DFT results

With r²SCAN50+SOC, we obtain for In$_{7}$P$_{4}$As$_{2}$Sb (#8) a theoretical maximum gap around the Fermi energy of 1.933 eV and a theoretical energy of the lowest unoccupied state relative to the highest occupied state of 1.933 eV.

Calculations on Be4CoAl (F-43m) with DFT-HSE06 yield a theoretical maximum gap around the Fermi energy of 0.671 eV and a theoretical energy of the lowest unoccupied state relative to the highest occupied state of 0.671 eV.

Calculations on an O atom occupying a N lattice site (site 2 of 3) in YWN$_{3}$ (#6) (1/21 substitution) with DFT-HSE06 yield a theoretical maximum gap around the Fermi energy of 0.990 eV and a theoretical energy of the lowest unoccupied state relative to the highest occupied state of 0.000 eV.

With HLE16, we obtain for a Pb atom occupying a Li lattice site in Li$_{4}$Ca$_{2}$MgSi$_{2}$N$_{6}$ (#12) (1/12 substitution) a theoretical maximum gap around the Fermi energy of 1.355 eV and a theoretical energy of the lowest unoccupied state relative to the highest occupied state of 1.355 eV.

With rVV10, we obtain for a neutral S-on-Se antisite defect (site 3 of 3) in Ga$_{8}$Se$_{3}$S$_{5}$ (#156) (calculated in a cell of 48 atoms) a theoretical maximum gap around the Fermi energy of 0.706 eV and a theoretical energy of the lowest unoccupied state relative to the highest occupied state of 0.706 eV.

With DFT-HSE06, we obtain for a v_Co⁰ center in CoZnSnO4 (cobalt zinc tin oxide) (Imma, #74) (28-site supercell) (remark: doubtful) a theoretical maximum gap around the Fermi energy of 1.484 eV.

Calculations on a H atom occupying an O lattice site in Sr$_{4}$IrO$_{6}$ (#167) (1/24 substitution) with PBE0 (remark: doubtful) yield a theoretical maximum gap around the Fermi energy of 2.115 eV.

With MVS, we obtain for a neutral vacancy on the H sublattice (site 3 of 4) in AgCN$_{4}$H$_{4}$ (#2) (calculated in a cell of 40 atoms) a theoretical maximum gap around the Fermi energy of 2.175 eV and a theoretical energy of the lowest unoccupied state relative to the highest occupied state of 2.175 eV.

With B3PW91, we obtain for zircon scandium vanadate a theoretical maximum gap around the Fermi energy of 4.428 eV and a theoretical energy of the lowest unoccupied state relative to the highest occupied state of 4.428 eV. In experiments on ScVO4 (I41/amd), the optical gap is 3.49 eV (77 K, lowest band of the luminescence excitation spectrum).

Calculations on VO3 (C2/m) with HSE06+D3(BJ) (remark: doubtful: a hybrid seldom loses a moment, so this one has probably kept a false state from its start) yield a theoretical maximum gap around the Fermi energy of 1.805 eV, a theoretical energy of the lowest unoccupied state relative to the highest occupied state of 1.539 eV and a max. atomic spin moment m$_{s}$ of 0.002 μB.

With r²SCAN+rVV10, we obtain for a Mn atom occupying a Cr lattice site in NaCrSe$_{2}$ (#164) (1/9 substitution) a theoretical maximum gap around the Fermi energy of 0.807 eV and a theoretical energy of the lowest unoccupied state relative to the highest occupied state of 0.000 eV.

With PBE0, we obtain for a Pt atom occupying a Cu lattice site in copper(I) dicyanamide (#63) (1/6 substitution) a theoretical maximum gap around the Fermi energy of 1.584 eV and a theoretical energy of the lowest unoccupied state relative to the highest occupied state of 0.000 eV.

Calculations on an In atom occupying a Co lattice site (site 2 of 2) in cobalt pyroborate (#2) (1/8 substitution) with DFT-HSE06 yield a theoretical maximum gap around the Fermi energy of 1.611 eV, a theoretical energy of the lowest unoccupied state relative to the highest occupied state of 1.611 eV, a net magnetic moment of the simulation cell (spin only) of 20 μB and a max. atomic spin moment m$_{s}$ of 2.698 μB.

Calculations on a Cl atom occupying a Te lattice site (site 1 of 6) in Mg$_{2}$HgZn$_{3}$Te$_{6}$ (#156) (1/18 substitution) with DFT-HSE06 yield a theoretical maximum gap around the Fermi energy of 1.016 eV and a theoretical energy of the lowest unoccupied state relative to the highest occupied state of 0.000 eV.

Calculations on a neutral Ca-on-Co antisite in CaCoC2O6 (R-3) (40-atom cell) with DFT-HSE06 yield a theoretical maximum gap around the Fermi energy of 4.591 eV, a theoretical energy of the lowest unoccupied state relative to the highest occupied state of 4.591 eV, a net magnetic moment of the simulation cell (spin only) of 9 μB and a max. atomic spin moment m$_{s}$ of 2.716 μB.

With DD-PBE0, we obtain for a neutral S interstitial in RbFeS2O8 (P-3) (36-atom cell) (remark: not the ground state) a theoretical maximum gap around the Fermi energy of 3.153 eV, a theoretical energy of the lowest unoccupied state relative to the highest occupied state of 3.153 eV, a net magnetic moment of the simulation cell (spin only) of 15 μB and a max. atomic spin moment m$_{s}$ of 4.255 μB.

With DFT-HSE06, we obtain for a Te atom occupying a Se lattice site in c-sodium tetraselenophosphate (1/16 substitution) a theoretical maximum gap around the Fermi energy of 2.020 eV and a theoretical energy of the lowest unoccupied state relative to the highest occupied state of 2.020 eV.

Calculations on strontium peroxide (#63) with HISS yield a theoretical maximum gap around the Fermi energy of 5.396 eV and a theoretical energy of the lowest unoccupied state relative to the highest occupied state of 5.396 eV.

With HSEsol, we obtain for a neutral F interstitial in LiRuF6 (P312) (24-atom cell) a theoretical maximum gap around the Fermi energy of 2.485 eV, a theoretical energy of the lowest unoccupied state relative to the highest occupied state of 2.485 eV, a net magnetic moment of the simulation cell (spin only) of 8 μB and a max. atomic spin moment m$_{s}$ of 2.257 μB.

With DFT-HSE06, we obtain for a neutral vacancy on the La sublattice in LaAuOS (#67) (calculated in a cell of 32 atoms) a theoretical maximum gap around the Fermi energy of 1.565 eV and a theoretical energy of the lowest unoccupied state relative to the highest occupied state of 0.000 eV.

With GW (G₀W₀@r²SCAN), we obtain for an Al atom occupying a Mo lattice site in CrV$_{2}$MoO$_{6}$ (#146) (1/4 substitution) (remark: not the ground state; doubtful) a theoretical maximum gap around the Fermi energy of 0.821 eV and a theoretical energy of the lowest unoccupied state relative to the highest occupied state of 0.821 eV.

With DFT-HSE06, we obtain for Br substituting for Se (site 1 of 2) in Pb7S2Se3Te2 (P-1) (1 in 6) a theoretical maximum gap around the Fermi energy of 0.815 eV and a theoretical energy of the lowest unoccupied state relative to the highest occupied state of 0.000 eV.

Calculations on Pb$_{8}$S$_{5}$Se$_{3}$ (#2) with optB88-vdW yield a theoretical maximum gap around the Fermi energy of 0.509 eV and a theoretical energy of the lowest unoccupied state relative to the highest occupied state of 0.509 eV.

With r²SCAN+rVV10, we obtain for an As atom occupying a P lattice site (site 2 of 5) in InAl$_{5}$P$_{5}$Sb (#8) (1/15 substitution) a theoretical maximum gap around the Fermi energy of 1.039 eV and a theoretical energy of the lowest unoccupied state relative to the highest occupied state of 1.039 eV.

Calculations on O substituting for F (next to 1 Fe and 2 Mg) in MgFeF4 (C2/c) (1 in 16) with AM05 yield a theoretical maximum gap around the Fermi energy of 1.418 eV and a theoretical energy of the lowest unoccupied state relative to the highest occupied state of 0.000 eV.

Calculations on a neutral N-on-P antisite defect (site 1 of 4) in Al$_{6}$NP$_{4}$As (#6) (calculated in a cell of 24 atoms) with mBJ yield a theoretical maximum gap around the Fermi energy of 0.842 eV and a theoretical energy of the lowest unoccupied state relative to the highest occupied state of 0.842 eV.

Calculations on a neutral K vacancy in KGeH3 (Pmn21) (40-atom cell) with DFT-HSE06 yield a theoretical maximum gap around the Fermi energy of 3.002 eV and a theoretical energy of the lowest unoccupied state relative to the highest occupied state of 0.000 eV.

Calculations on a neutral Ti-on-As antisite defect in BaTiAs$_{2}$O$_{8}$ (#12) (calculated in a cell of 36 atoms) with DFT-HSE06 yield a theoretical maximum gap around the Fermi energy of 4.147 eV, a theoretical energy of the lowest unoccupied state relative to the highest occupied state of 0.189 eV, a net magnetic moment of the simulation cell (spin only) of 1 μB and a max. atomic spin moment m$_{s}$ of 0.297 μB.

Calculations on AgInSeO$_{5}$ (#15) with DFT-HSE06 yield a theoretical maximum gap around the Fermi energy of 2.198 eV and a theoretical energy of the lowest unoccupied state relative to the highest occupied state of 2.198 eV.

With HISS, we obtain for Fe substituting for Mo in wolframite-type NiMoO4 (P2/c) (1 in 4) (remark: not the ground state; doubtful) a theoretical maximum gap around the Fermi energy of 1.214 eV. As measured, undoped NiMoO4 (P2/c) has a band gap of 1.7 eV (polycrystal, 295 K, optical reflectance edge).

Calculations on a neutral vacancy on the F sublattice in K$_{3}$NaP$_{2}$O$_{6}$F$_{2}$ (#164) (calculated in a cell of 42 atoms) with DSH yield a theoretical maximum gap around the Fermi energy of 5.729 eV, a theoretical energy of the lowest unoccupied state relative to the highest occupied state of 5.729 eV, a net magnetic moment of the simulation cell (spin only) of 1 μB and a max. atomic spin moment m$_{s}$ of 0.108 μB.

With DFT-HSE06, we obtain for Ga$_{2}$Al$_{5}$As$_{4}$Sb$_{3}$ (#160) a theoretical maximum gap around the Fermi energy of 0.524 eV and a theoretical energy of the lowest unoccupied state relative to the highest occupied state of 0.524 eV.